Simulation summary

| crystal | symmetry | system | theory | remark | result | experiment |
|---|---|---|---|---|---|---|
| tetragonal BaNbNO2 | P4mm, no. 99 | - | DFT (PBEsol) | - | E_f -2.40 eV per atom | - |
| GeSi2 | I41/amd | at 1.5 GPa | DFT (PBEsol) | - | volume per atom 20.5 A^3/atom | - |
| MoNi3 | R-3m | - | HSE06 hybrid DFT | doubtful: the cell isn't fully relaxed | volume per atom 12.3 A^3/atom | MoNi3 (Pmmn): volume 11.90 Å³/atom (diffraction) |
| tetragonal magnesium germanium diphosphide | I-42d, no. 122 | (100) in-plane biaxial strain of +2%, no out-of-plane cell relaxation | DFT (PBEsol) | - | strain energy 7.845 meV atom⁻¹; direction-averaged in-plane stress σ_ip (positive for tension) 2.750 GPa | - |